Computed values

SnTe (stannous telluride) (R3m)
functional: r2SCAN+rVV10
shear modulus: 24 GPa
modulus of elasticity in tension: 60 GPa
experiment: SnTe (Fm-3m): shear modulus 20.8 GPa (isotropic average of measured elastic constants), Young's modulus 51.2 GPa (ultrasonic pulse echo)

Ca2Sr2Ba2RbH5S4 (I4/mmm)
functional: DFT (r2SCAN)
E_form: -1.44 eV atom⁻¹

Ti3HfS6 (R-3)
functional: r2SCAN+rVV10
B0: 87 GPa

Ca2TlLiO4 (I4/mmm)
functional: r2SCAN+rVV10
E_form: -2.29 eV atom⁻¹

Bi2AuSr2Ba2 (R-3m)
functional: r2SCAN+rVV10
B0: 31 GPa

AlSb (aluminium antimonide) (Pm-3n)
functional: hybrid DFT (HSE06)
theoretical bandgap: 1.28 eV
experiment: AlSb (phase not stated): band gap 1.65 eV (77 K, indirect)

Cu2SeS (P-4m2), (103) slab
functional: DFT (r2SCAN)
specific surface energy: 0.50 J m-2

Ru2Sm3Ge4 (C2/m)
functional: DFT (r2SCAN)
V/N: 20.6 Å^3/atom
experiment: volume 20.09 Å³/atom (diffraction)

Mn11As2O16 (C2/m)
functional: r2SCAN+U
V/N: 11.8 Å^3/atom

InBiTeO6 (P312)
functional: G0W0 with spin-orbit coupling
theoretical bandgap: 3.30 eV

In31GdO48 (P2)
functional: hybrid DFT (HSE06)
theoretical bandgap: 2.66 eV

Ba7I2F12 (I4/mmm)
functional: DD-r2SCANH with spin-orbit coupling
theoretical bandgap: 6.52 eV

half-Heusler RhScTe, (110) slab
functional: r2SCAN+rVV10
specific surface energy: 1.30 J m-2

In2CdGeN4 (I-42m)
functional: HSE06+D3
E_form: -0.04 eV atom⁻¹

RbSbTe2 (R-3m)
functional: r2SCAN+rVV10
theoretical bandgap: 0.95 eV

BePt7Mn8 (I4/mmm)
functional: DFT (r2SCAN)
V/N: 14.4 Å^3/atom